| Crystal | Symmetry | Case | lab value | Functional | Result |
|---|---|---|---|---|---|
| CaSrSn2Se6 | #225 | - | - | SevenNet-l3i5 (machine-learned potential) | softest optical mode frequency at q = 0 (negative if unstable) -141.2 cm-1 |
| half-Heusler LiInSn | #216 | - | - | GGA-PBE | softest optical mode frequency at q = 0 (negative if unstable) 139.8 cm-1 |
| MgNa2SnSe4 | C2/m | - | - | PET-OMAD-S (machine-learned potential) | softest optical mode frequency at q = 0 (negative if unstable) 71.61 cm-1 |
| GeSi3O8 | Immm | - | - | GGA-PBEsol | softest optical mode frequency at q = 0 (negative if unstable) 198.7 cm-1 |
| α-quartz SiO2 | P3221 | - | electronic permittivity = 2.4 (α-quartz), refractive index = 1.544 (quartz, optical frequencies), size of the birefringence = 0.009 (quartz (amethyst), single crystal) | GGA-PBEsol | softest optical mode frequency at q = 0 (negative if unstable) 121.6 cm-1; average high-frequency dielectric constant 2.481; zero-frequency electronic refractive index (directional average) 1.575; n_e − n_o 0.009 |
| In2GaAlSe6 | #187 | - | - | r²SCAN | softest optical mode frequency at q = 0 (negative if unstable) -116.3 cm-1 |
| half-Heusler HfPdSn | - | - | - | GGA-PBE | softest optical mode frequency at q = 0 (negative if unstable) 145.6 cm-1 |
| L12 Ni3Ge | Pm-3m | at 4 GPa | - | AM05 | softest optical mode frequency at q = 0 (negative if unstable) 216.9 cm-1 |
| Mg2CdZnO4 | #6 | - | - | GGA-PBEsol | softest optical mode frequency at q = 0 (negative if unstable) 75.08 cm-1 |
| rock salt LiCl | #225 | biaxially strained by +2% in the (110) plane, cell otherwise fixed | - | PET-OMAD-S (machine-learned potential) | softest optical mode frequency at q = 0 (negative if unstable) 159.4 cm-1 |
| GeSiO4 | P21 | -1% biaxial strain in the (001) plane | - | GGA-PBEsol | softest optical mode frequency at q = 0 (negative if unstable) 65.24 cm-1 |
| PtIn2 | Fm-3m | - | - | GGA-PBE | softest optical mode frequency at q = 0 (negative if unstable) 126.8 cm-1 |
| ScCd3C | #221 | - | - | PET-OMat-S (machine-learned potential) | softest optical mode frequency at q = 0 (negative if unstable) -84.26 cm-1 |
| Sb2Te3 | R-3m | at 3 GPa | - | r²SCAN+rVV10 | softest optical mode frequency at q = 0 (negative if unstable) 54.40 cm-1 |
| Ru2Ir3Si10 | #139 | - | - | PET-OMat-S (machine-learned potential) | softest optical mode frequency at q = 0 (negative if unstable) 36.83 cm-1 |
| NaBiTi2O6 | #146 | +1.6% strain along [0001], no Poisson relaxation | NaBiTi2O6 (alloy, R3c): refractive index = 2.321 (film, transmission fringes) | GGA-PBEsol | softest optical mode frequency at q = 0 (negative if unstable) 98.82 cm-1; average high-frequency dielectric constant 6.514; zero-frequency electronic refractive index (directional average) 2.552; n_e − n_o -0.235 |